First-principles data

Q: What does HSE06 give for K3TaO8 (I-42m)?
A: The calculated largest eigenvalue gap in the neighborhood of the Fermi level is 5.423 eV and the calculated gap between the highest occupied and lowest unoccupied levels is 5.423 eV.

Q: What does MS2 give for aluminum on the silicon site (AlSi) in ZrSiC2 (P6_3mc) (sublattice concentration 1/8)?
A: The calculated largest eigenvalue gap in the neighborhood of the Fermi level is 1.006 eV and the calculated gap between the highest occupied and lowest unoccupied levels is 0.000 eV.

Task: estimate the PBE0@PBE result for Al2B3N5 (C2).
Answer: calculated largest eigenvalue gap in the neighborhood of the Fermi level 5.237 eV and calculated gap between the highest occupied and lowest unoccupied levels 5.237 eV

Measurements on TaYO4 (P2/c) find an optical gap of 5.1 eV (at an unstated temperature, from absorption and luminescence, on a powder).
Q: What does HSE06@PBE give for arsenic on the oxygen site (AsO) (3-fold site) in M'-TaYO4 (sublattice concentration 1/16)?
A: The calculated largest eigenvalue gap in the neighborhood of the Fermi level is 1.374 eV, the calculated gap between the highest occupied and lowest unoccupied levels is 1.117 eV, the total magnetization of the cell is 0.999 μB and the maximum spin magnetic moment on a single atom is 0.242 μB.